How well do first-principles methods describe LiHC2O2 (P-1)?

### Volume
| source | value | notes |
|---|---|---|
| PET-OMAD-S (machine-learned potential) | 9.879 Å³/atom | calculated |
| optB88-vdW | 9.82 Å³/atom | calculated |
| hybrid DFT (HSE06) | 10.03 Å³/atom | calculated |
| vdW-DF-C09 | 9.435 Å³/atom | calculated |
| r2SCAN+rVV10 | 9.48 Å³/atom | calculated |
| N12 | 9.816 Å³/atom | calculated |
| DFT-PBEsol | 9.743 Å³/atom | calculated |
| PET-MAD-S 1.6 (machine-learned potential) | 9.802 Å³/atom | calculated |
| DFT (r2SCAN) | 9.73 Å³/atom | calculated |
| CHGNet 0.3.0+D3(BJ) (machine-learned potential) | 9.569 Å³/atom | calculated |
| expt. | 9.79 Å³/atom | 120 K, diffraction |